DFT results

Q: What does DFT-PBE give for RhCo (P-6m2)?
A: The density of states within about 0.2 eV of the Fermi level is 1.042 states/eV per atom, the mean Fermi velocity is 3.721 10⁵ m/s, the spin polarisation near the Fermi level is -28.90 % and the largest spin moment on one atom is 2.022 μB.

Task: estimate the MACE-MPA-0 (machine-learned potential) result for Ba<sub>2</sub>YTaS<sub>6</sub> (Fm-3m) (at 4 GPa).
Answer: volume 25 Å³ per atom

Q: What does DFT (LDA) give for Cd<sub>2</sub>Bi<sub>2</sub>Te<sub>5</sub> (P-3m1) (uniaxial strain ε = +1.5% along [1-100]) (remark: doubtful)?
A: The density of states within about 0.2 eV of the Fermi level is 0.096 states/eV per atom.

Task: estimate the DFT-r2SCAN result for TaWC<sub>2</sub> (Pmm2).
Answer: volume 11 Å³ per atom

Q: What does DFT-r2SCAN give for AuInSn<sub>2</sub> (P-3m1)?
A: The density of states within about 0.2 eV of the Fermi level is 0.325 states/eV per atom and the mean Fermi velocity is 9.659 10⁵ m/s.

Q: What does DFT-PBEsol give for SnGe<sub>2</sub>S<sub>3</sub> (P-3m1)?
A: The density is 4.860 g/cm³, the mean distance to the nearest neighbour is 2.713 Å, the lattice constant a is 3.863 Å, the lattice constant c is 9.523 Å and the mean distance from the S site to its 6 nearest neighbours is 2.739 Å.

Q: What does PET-OMat-S (machine-learned potential) give for Fe<sub>2</sub>PdCo (P3m1)?
A: The energy of formation is 0.1 eV per atom.

Task: estimate the WC result for Ta<sub>5</sub>WC<sub>6</sub> (Cmmm).
Answer: volume 11 Å³ per atom

Q: What does HSE06@PBE give for Li<sub>2</sub>BiNbO<sub>6</sub> (R3)?
A: The calculated band gap is 3.1 eV.

Task: estimate the PET-OMat-S (machine-learned potential) result for Hf<sub>2</sub>RuNiSi<sub>2</sub> (R-3m).
Answer: volume 17 Å³ per atom

Task: estimate the DFT-PBE result for SnSiO<sub>4</sub> (I4<sub>1</sub>md) (uniaxial strain ε = +1% along [001]).
Answer: mean transverse strain -0.386 %

Task: estimate the DFT-r2SCAN result for Ca2In3As3 (P4mm) (+1% uniaxial strain along [110]).
Answer: calculated band gap 0.0 eV

Task: estimate the DFT-PBE result for HfFeSe (F-43m).
Answer: volume 16 Å³ per atom

Q: What does DFT-PBE give for SrHfZn2 (P4/mmm) (-2% uniaxial strain along [001])?
A: The density of states within about 0.2 eV of the Fermi level is 0.647 states/eV per atom, the energy relative to the unstrained cell is 1.709 meV/atom and the uniaxial stress, positive in tension is -1.074 GPa.

Task: estimate the DFT-PBEsol result for NaCu<sub>3</sub>O<sub>2</sub> (R-3m) (remark: doubtful).
Answer: mean distance from the Na site to its 2 nearest neighbours 2.200 Å

Task: estimate the HSE06@PBE result for LiNbO3-type ZnSnO3 (R3c).
Answer: calculated band gap 3.1 eV
Experimentally, it has a band gap of 3.4 eV.

Task: estimate the MACE-MPA-0 (machine-learned potential) result for CuCo<sub>2</sub>Ge<sub>2</sub> (Pmma) (biaxial ε<sub>∥</sub> = +0.8%, (100) plane).
Answer: energy relative to the unstrained cell 1.556 meV/atom and mean in-plane stress, positive in tension 2.387 GPa

Task: estimate the DFT-PBEsol result for a 2D form of PbSb<sub>2</sub>Te<sub>4</sub>.
Answer: electron affinity 4.3 eV

Q: What does DFT-PBEsol give for GaAlN<sub>2</sub> (P3m1)?
A: The density is 4.742 g/cm³ and the mean distance to the nearest neighbour is 1.909 Å.

Q: What does DFT-PBE give for Mg<sub>3</sub>ZnO<sub>4</sub> (C2/m)?
A: The volume is 10 Å³ per atom.

Task: estimate the DFT-PBE result for VZr<sub>2</sub>NbSi<sub>4</sub> (Pmmm).
Answer: energy of formation -0.4 eV per atom

Task: estimate the CHGNet 0.3.0 (machine-learned potential) result for T′-La<sub>2</sub>PdO<sub>4</sub> (I4/mmm).
Answer: volume 15 Å³ per atom
Experimentally, it has a volume of 14.82 Å³/atom (diffraction).

Task: estimate the DFT-PBE result for palladium (Fm-3m).
Answer: density of states within about 0.2 eV of the Fermi level 2.230 states/eV per atom, mean Fermi velocity 2.753 10⁵ m/s, Drude plasma energy (mean over directions) 7.037 eV and resistivity times mean free path, ρλ (mean over directions) 4.333 10⁻¹⁶ Ω m²
As measured, it has a plasma energy of 6.5 eV (crystalline, Drude range up to 0.16 eV, damping 0.16 eV, optical).

Task: estimate the PBE+D3(BJ) result for VReS3Se (P3m1) (on the lattice of SnReS3Se).
Answer: mean distance to the nearest neighbour 2.449 Å and mean distance from the V site to its 6 nearest neighbours 2.460 Å

Q: What does DFT-PBE give for Al<sub>2</sub>BAs<sub>3</sub> (P3m1)?
A: The calculated smallest direct gap is 0.249 eV.

Q: What does DFT-r2SCAN give for ditungsten carbide (P-31m) (biaxial ε<sub>∥</sub> = +1.5%, (0001) plane)?
A: The volume is 13 Å³ per atom.

Q: What does AM05 give for Cs<sub>2</sub>CuSbF<sub>6</sub> (P4/mmm) (at 2.5 GPa)?
A: The volume is 18 Å³ per atom.

Q: What does DFT-PBEsol give for In<sub>2</sub>TeS (Ima2) (+2% [100] uniaxial strain, lateral dimensions fixed)?
A: The energy relative to the unstrained cell is 2.107 meV/atom and the uniaxial stress, positive in tension is 1.277 GPa.

Task: estimate the PBE0@PBE result for InGaAlP<sub>3</sub> (P3m1) (17% unlike-species pairs, P3m1 ordering).
Answer: calculated band gap 2.4 eV

Q: What does PBE+D3(BJ) give for WSSe (P-6m2)?
A: The hole mass (harmonic mean over directions) is 0.704 m_e.

Q: What does PBE+D3(BJ) give for NbMo<sub>3</sub>S<sub>3</sub>Se<sub>2</sub>Te<sub>3</sub> (Pm) (uniaxial strain ε = +0.75% along [100])?
A: The lattice constant a is 5.814 Å, the lattice constant b is 3.266 Å, the lattice constant c is 13.13 Å, the density is 6.785 g/cm³, the mean distance to the nearest neighbour is 2.513 Å and the shortest distance from Se to its first shell of neighbours is 2.521 Å.

Task: estimate the DFT-PBEsol result for SiSn (P-6m2).
Answer: volume 27 Å³ per atom